Computed values

Ta2NbC2Si [I4mm, no. 107]
functional: DFT-PBEsol
computed band gap: 0.00 eV

Na2ScInCl6 [R3, no. 146], on the lattice of Na2ScInBr6
functional: DFT-HSE06
computed band gap: 4.44 eV

Ca2SnGeSe4 [P2/m, no. 10], -0.75% biaxial strain in the (001) plane
functional: DD-PBE0
computed band gap: 1.48 eV

NbCrCo [Imma, no. 74], at 12 GPa
functional: DFT-HSE06
computed band gap: 0.00 eV

MgHg2SSe2 [Cmc2_1, no. 36]
functional: SCAN
computed band gap: 0.63 eV

RhAl7 [P4/mmm, no. 123]
functional: r2SCAN-L
computed band gap: 0.00 eV

HfZr3Au2 [P4mm, no. 99]
functional: HISS
computed band gap: 0.00 eV

ZnS [R3m], +1.5% biaxial strain in the (0001) plane
functional: DD-r2SCANH
computed band gap: 3.74 eV
lab value: unstrained ZnS (β (cubic)): band gap 3.6 eV (direct)

cubic spinel zinc germanate
functional: DFT-r2SCAN
computed band gap: 2.21 eV
lab value: Zn2GeO4 (willemite, R-3): band gap 4.6 eV

Y2GaGe [Amm2, no. 38]
functional: PBEsol+SOC
computed band gap: 0.00 eV

Al2Te5 [Cmc21]
functional: BEEF-vdW
computed band gap: 1.16 eV

CuAu-ordered copper aluminum diselenide [P-4m2, no. 115], +1.6% uniaxial strain along [110], other dimensions held
functional: rVV10
computed band gap: 0.69 eV
lab value: unstrained CuAlSe2 (chalcopyrite, I-42d): band gap 2.7 eV (direct)

Mg2HgZn2Se5 [I-4m2, no. 119], at 2 GPa
functional: DFT-HSE06
computed band gap: 2.01 eV

alpha-bismuth ferrite, -3% biaxial strain in the (0001) plane
functional: PBEsol0
computed band gap: 4.24 eV

BaCaSb [P4/nmm, no. 129]
functional: HSE12s
computed band gap: 0.00 eV

MgCd3Se2Te2 [Amm2, no. 38]
functional: HSE12
computed band gap: 1.93 eV

AuZn2AlTe4 [I-42m, no. 121]
functional: DFT (LDA)
computed band gap: 0.58 eV

Ta4ZnAlN2 [P-6m2, no. 187], on the lattice of V4ZnAlN2
functional: DFT-r2SCAN
computed band gap: 0.00 eV

MgTaAu2 [P4/mmm, no. 123], on the lattice of MgTaIr2
functional: DFT-HSE06
computed band gap: 0.00 eV

lanthanum diselenide [P2_1/c, no. 14]
functional: DFT-HSE06
computed band gap: 0.75 eV
lab value: LaSe2 (P21/c): band gap 1.06 eV (film, optical transmission)

L10 NiFe [P4/mmm, no. 123], +1.5% biaxial strain in the (110) plane, other dimensions held
functional: LAK
computed band gap: 0.00 eV

Li2MgBr4 [Cmmm, no. 65]
functional: LAK
computed band gap: 5.59 eV

Cd4Zn2Se3STe2 [C2]
functional: DFT-r2SCAN
computed band gap: 0.96 eV

BiSc3S2Te4 [R3m]
functional: rVV10
computed band gap: 0.63 eV